DFT results

Within SevenNet-l3i5 (machine-learned potential), AlCuSb₄O₁₂ (space group P2/m) is found to have a volume of 12 Å³/atom.
InCu (space group R3̄m) was studied in PET-OMAD-S (machine-learned potential), where its volume equals 17 Å³/atom.
MoZrTe₈ (space group P422) was studied in DFT-LDA, where its volume equals 29 Å³/atom.
ZnPtF6 (space group R-3) (+0.5% uniaxial strain along [11-20]) was studied in WC, where its volume equals 12 Å³/atom. Experimentally, unstrained ZnPtF6 (R-3) has a volume of 12.37 Å³/atom (diffraction).